Computed values

orthorhombic ScOF in Imma by hybrid DFT (HSE06) (remark: without LO-TO splitting) -> highest optical phonon frequency at Γ 592 cm-1
triclinic LiUO2(BO3) in P1 by DFT-PBEsol (remark: without LO-TO splitting) -> highest optical phonon frequency at Γ 1317 cm-1
tetragonal YBi2O4Cl in P4/mmm by r2SCAN+rVV10 (remark: without LO-TO splitting) -> highest optical phonon frequency at Γ 553 cm-1
orthorhombic LiSrSb in Pnma by r2SCAN+rVV10 (remark: without LO-TO splitting) -> highest optical phonon frequency at Γ 338 cm-1
orthorhombic GaTeF in Pnnm by r2SCAN+rVV10 (remark: without LO-TO splitting) -> highest optical phonon frequency at Γ 592 cm-1
tetragonal PbBiO2I in I4mm by DFT (r2SCAN) (remark: without LO-TO splitting) -> highest optical phonon frequency at Γ 409 cm-1
hexagonal Be(N3)Cl in P-6 by r2SCAN+rVV10 (remark: without LO-TO splitting) -> highest optical phonon frequency at Γ 2292 cm-1
monoclinic NaNO3 in Cc by DFT-PBEsol (remark: without LO-TO splitting) -> highest optical phonon frequency at Γ 1385 cm-1; vs experiment: NaNO3 (R-3c): highest zone-centre phonon 1384 cm⁻¹ (powder, film, micro-Raman)
orthorhombic AlOI in Pmmn by r2SCAN+D4 (remark: without LO-TO splitting) -> highest optical phonon frequency at Γ 717 cm-1
orthorhombic KBeF3 in Pnma by r2SCAN+rVV10 (remark: without LO-TO splitting) -> highest optical phonon frequency at Γ 954 cm-1
tetragonal RbMgHF2 in P4/mmm by r2SCAN+rVV10 (remark: without LO-TO splitting) -> highest optical phonon frequency at Γ 1124 cm-1
CeP2O7 in Pca21 by DFT (r2SCAN) (remark: without LO-TO splitting) -> highest optical phonon frequency at Γ 1207 cm-1
monoclinic CsVWO6 in Cm by DFT (r2SCAN) (remark: without LO-TO splitting) -> highest optical phonon frequency at Γ 990 cm-1
Na2TiO3 in C2/c by DFT (r2SCAN) (remark: without LO-TO splitting) -> highest optical phonon frequency at Γ 797 cm-1
monoclinic PtSeO3 in C2/m by r2SCAN+rVV10 (remark: without LO-TO splitting) -> highest optical phonon frequency at Γ 812 cm-1
cubic Ba2MgF6 in Fm-3m by DFT (r2SCAN) (remark: without LO-TO splitting) -> highest optical phonon frequency at Γ 520 cm-1
monoclinic FeSbSe in P2_1/c by DFT (r2SCAN) (remark: without LO-TO splitting) -> highest optical phonon frequency at Γ 322 cm-1
Tl2ICl in Fm-3m by r2SCAN+rVV10 (remark: without LO-TO splitting) -> highest optical phonon frequency at Γ 100 cm-1
monoclinic KAlSi2O6 in P2_1 by DFT (r2SCAN) (remark: without LO-TO splitting) -> highest optical phonon frequency at Γ 1149 cm-1
orthorhombic RbCaBr3 in Pnma by r2SCAN+rVV10 (remark: without LO-TO splitting) -> highest optical phonon frequency at Γ 221 cm-1
tetragonal LuBeF5 in P4/n by DFT (r2SCAN) (remark: without LO-TO splitting) -> highest optical phonon frequency at Γ 816 cm-1
alpha-RuP4 in P21/c by DFT (r2SCAN) (remark: without LO-TO splitting) -> highest optical phonon frequency at Γ 523 cm-1
orthorhombic K2TeSe2 in Immm by DFT (r2SCAN) (remark: without LO-TO splitting) -> highest optical phonon frequency at Γ 163 cm-1
RhSbTe in P213 by DFT (r2SCAN) (remark: without LO-TO splitting) -> highest optical phonon frequency at Γ 217 cm-1